First-principles data

compound, symmetry, system, functional, remark, result, measured
tantalum niobium boride (TaNbB4), #51, 2 + 2 superlattice, PBEsol, -, volume 9.1 A^3/atom, -
cesium potassium bromide (CsKBr2), #166, at 2 GPa, r2SCAN, -, volume 37.7 A^3/atom, -
YHSeS, #6, -, r²SCAN+D3(BJ), -, ΔHf -1.50 eV atom⁻¹, -
ZrTa2Ti3 intermetallic, #123, -, revTPSS, -, D(E) averaged from about 0.2 eV below to about 0.2 eV above EF 1.681 states/eV per atom, -
copper indium gallium sulfide (Cu2InGaS4), #82, -, PBEsol, -, computed band gap Eg 0.40 eV, -
IrRh2Zn intermetallic, #65, -, r2SCAN, -, incompressibility 259 GPa, -
LiHg2BSe4, #82, +3% biaxial strain in the (001) plane, WC, -, strain energy per atom 7.057 meV atom⁻¹; average in-plane stress (tensile positive) 1.650 GPa, -
Sc2GaC, R3m, -, LDA, -, ΔHf -0.57 eV atom⁻¹, -
hcp Ti, -, +1% uniaxial strain along [11-20], HSE06, -, computed band gap Eg 0.00 eV, "unstrained Ti (P63/mmc): band gap 0 eV (a metal, no gap)"
Nb2ReZn intermetallic, #123, -, PET-OMat-S (machine-learned potential), -, Voigt–Reuss–Hill shear modulus 64.64 GPa; Young's modulus E in the Hill approximation 173.1 GPa; elastic stiffness coefficient c11 269.6 GPa; elastic stiffness coefficient c12 142.4 GPa; elastic stiffness coefficient c13 160.2 GPa; elastic stiffness coefficient c33 183.6 GPa, -
rhombohedral KNbO3, -, -0.75% uniaxial strain along [1-100], HSEsol, -, computed Eg (direct) 4.338 eV, -
YAgOS, R-3m, -, HSE06, -, volume 17.4 A^3/atom, -
barium niobium oxide (Ba2Nb2O7), #12, -, HSE06, -, computed band gap Eg 5.81 eV, -
MgZn2Al3, Cmmm, -, HSE06, -, lowest q = 0 optical phonon frequency ν_opt (minus sign if imaginary) 93.74 1/cm, -
SiGe, R-3m, +1% biaxial strain in the (11-20) plane, r2SCAN, -, lowest q = 0 optical phonon frequency ν_opt (minus sign if imaginary) 60.78 1/cm, -
zirconium nitride (Zr2N), #141, +4.5% biaxial strain in the (001) plane, HSE06, -, computed band gap Eg 0.00 eV, -
Ti4Co3Cu, Pmmm, -, r2SCAN, doubtful, lowest q = 0 optical phonon frequency ν_opt (minus sign if imaginary) 61.65 1/cm, -
Ga3AlP4, P-4m2, -, r2SCAN, without LO-TO splitting, highest-frequency Γ mode without LO–TO splitting 460 1/cm, -
lutetium indium sulfide (Lu3InS6), #146, -, WC, -, directionally averaged hole effective mass (harmonic mean) 0.565 m0, -
Ti3Zn, I4/mmm, -, PBEsol, -, volume 15.6 A^3/atom, -
LaBiO4, C2/c, -, HSE06, -, density ρ 7.749 g cm⁻³; ⟨dNN⟩ 2.097 angstrom; a-axis lattice constant 7.420 angstrom; b-axis lattice constant 11.59 angstrom; lattice parameter c 5.305 angstrom; conventional unit-cell parameter β 129.3 degrees, -
Zn2SeTe, P4/mmm, -, vdW-DF2, -, elastic stiffness coefficient c13 34.74 GPa; elastic stiffness coefficient c33 89.49 GPa; elastic stiffness coefficient c44 23.19 GPa; Poisson's ratio (Voigt–Reuss–Hill average) 0.298; longitudinal sound speed in the polycrystalline material 3.793 km/s; S-wave velocity of the polycrystalline material 2.036 km/s, -
4H-SnS2, -, -, r²SCAN+D3(BJ), -, volume 23.0 A^3/atom, -
zirconium niobium silicide (ZrNbSi2), #11, -, PET-OMat-S (machine-learned potential), -, Voigt–Reuss–Hill shear modulus 96.34 GPa; Young's modulus E in the Hill approximation 240.8 GPa; Poisson's ratio (Voigt–Reuss–Hill average) 0.250; longitudinal sound speed in the polycrystalline material 6.929 km/s; S-wave velocity of the polycrystalline material 4.002 km/s; Debye temperature from elastic constants 518.7 K, -